Simulation summary

Within PBE, orthorhombic Sn2ZrPb3O9 (Pmm2) is found to have a density ρ of 8.346 g/cm3, an average nearest-neighbor distance of 2.154 Å, a unit cell dimension a of 4.151 Å, a length of lattice vector b of 12.40 Å, a unit-cell edge length c of 4.231 Å and a mean distance d_avg of the 5 nearest atoms from the Sn site of 2.071 Å. SrLa2ZrO6 (P21/c) (on the lattice of BaLa2ZrO6) was studied in HSE06@PBE, where its calculated E_g^dir equals 4.353 eV. In experiments on LiFeS2O8 (P21/c) at ambient pressure, the ordered moment is 4.33 μB (for Fe, 1.85 K, neutron powder diffraction). LiFeS2O8 (C2/m) (at 2 GPa) was studied in PBE+U, where its largest atomic spin magnetic moment equals 4.254 μ_B. When unstrained As (R-3m) is measured, the highest zone-centre phonon is 257 cm⁻¹ (A1g mode, crystalline As, Raman spectroscopy). gray As (R-3m) (uniaxial strain ∥ [1-100]: +1.2%) was studied in PBE+D3(BJ) (remark: without LO-TO splitting), where its top zone-centre optical mode equals 236 1/cm. Within r2SCAN, tetragonal AlCoRuTa (P4mm) ((001) in-plane biaxial strain of +1.5%) (remark: without LO-TO splitting) is found to have a top zone-centre optical mode of 380 1/cm. Within LDA, tetragonal WZrO5 (I4mm) (5 GPa) (remark: doubtful) is found to have a hole eff. mass (directional harmonic avg.) of 1.551 m0. Within LDA, monoclinic TiZrN2O (Cc) ((001) in-plane biaxial strain of -2%) is found to have an electron effective mass of 1.13 m0. A freestanding sheet of W2Te3S (both in-plane lattice constants changed by -1.5%) was studied in Stillinger-Weber (force field), where its strain energy equals 5.430 meV atom⁻¹ and its average in-plane stress σ_2D (+ tensile, − compressive) equals -1.735 N/m. Within HSE06, cubic PbZrBa2O6 (Fm-3m) (using the Ba2ZrTiO6 cell parameters) is found to have a calculated energy gap of 4.61 eV. tetragonal Sn2PbBaO6 (I4mm) was studied in MACE-MPA-0 (machine-learned potential), where its softest optical mode frequency at q = 0 (negative if unstable) equals -59.86 1/cm. tetragonal Zr2Pb3Te7 (I4/mmm) was studied in PBE, where its average volume per atom equals 34.9 Å^3/atom. Within PBE0@PBE, tetragonal MoWO6 (P4cc) ((001) in-plane biaxial strain of -0.75%) is found to have a calculated energy gap of 3.18 eV. When Mn (I-43m) is measured, the Young's modulus is 191 GPa (293 K, annealed). When Mn (α, cubic, I-43m) is measured, the shear modulus is 78 GPa. cubic Mn (Im-3m) was studied in r2SCAN, where its density of states within about 0.2 eV of the Fermi energy equals 1.831 states/eV per atom, its ⟨v_F⟩ equals 3.677 10⁵ m/s, its Voigt–Reuss–Hill shear modulus equals 94.31 GPa, its modulus of elasticity (Hill average) equals 256.6 GPa, its single-crystal elastic constant C11 equals 377.1 GPa and its single-crystal elastic constant C12 equals 270.9 GPa. Experimentally, unstrained InAgSe2 (I-42d) has a volume of 27.00 Å³/atom (diffraction). Within PET-OMAD-S (machine-learned potential), tetragonal InAgSe2 (P4/nmm) ((001) in-plane biaxial strain of -1.5%) is found to have an average volume per atom of 21.6 Å^3/atom. orthorhombic Mo5W3N8 (Pmm2) (Pmm2 ordered phase, 44% dissimilar pairs) was studied in r2SCAN, where its density ρ equals 11.83 g/cm3, its average nearest-neighbor distance equals 2.151 Å, its unit cell dimension a equals 2.838 Å, its length of lattice vector b equals 11.47 Å and its unit-cell edge length c equals 4.931 Å. HgBe2STe2 (P3m1) was studied in PET-OMat-S (machine-learned potential), where its average volume per atom equals 23.7 Å^3/atom. Within PBE+D3(BJ), a freestanding sheet of Sn2SO (remark: doubtful) is found to have an ionization energy of 4.99 eV. When CoBa2B6O12 (R-3) is measured, the volume is 11.51 Å³/atom (diffraction). rhombohedral CoBa2B6O12 (R-3) was studied in PBE+U, where its average volume per atom equals 11.9 Å^3/atom. orthorhombic Sn8ZnFe (C222) was studied in PET-OMat-S (machine-learned potential), where its softest optical mode frequency at q = 0 (negative if unstable) equals 37.42 1/cm. In experiments on FePt3 (Cu3Au type, Pm-3m), the ordered moment is 3.3 μB (for Fe, 0 K, saturation moment). rhombohedral FePt3 (R-3m) was studied in optB86b-vdW, where its density of states within about 0.2 eV of the Fermi energy equals 1.008 states/eV per atom, its ⟨v_F⟩ equals 4.365 10⁵ m/s, its spin polarization near the Fermi level equals 2.40 % and its largest atomic spin magnetic moment equals 2.858 μ_B. Within r2SCAN, orthorhombic MoW (Cmme) is found to have a v_t (polycrystal) of 3.143 km/s and a Debye temperature derived from elastic moduli of 415.6 K. wurtzite BeTe was studied in GFN1-xTB (tight binding), where its average volume per atom equals 21.4 Å^3/atom. orthorhombic NiCoW2 (Pmmm) was studied in PBE, where its density of states within about 0.2 eV of the Fermi energy equals 0.704 states/eV per atom, its ⟨v_F⟩ equals 3.781 10⁵ m/s, its Voigt–Reuss–Hill shear modulus equals 120.1 GPa, its modulus of elasticity (Hill average) equals 313.9 GPa, its polarization-averaged intraband plasma energy equals 5.429 eV and its ρ × λ (directional average) equals 9.310 10⁻¹⁶ Ω m². hexagonal NbFeAs2Cl2 (P-6m2) ((0001) in-plane biaxial strain of +1%) was studied in vdW-DF-cx, where its density of states within about 0.2 eV of the Fermi energy equals 0.587 states/eV per atom, its spin polarization near the Fermi level equals 24.19 %, its largest atomic spin magnetic moment equals 0.419 μ_B and its direction-averaged in-plane stress σ_ip (positive for tension) equals 1.302 GPa.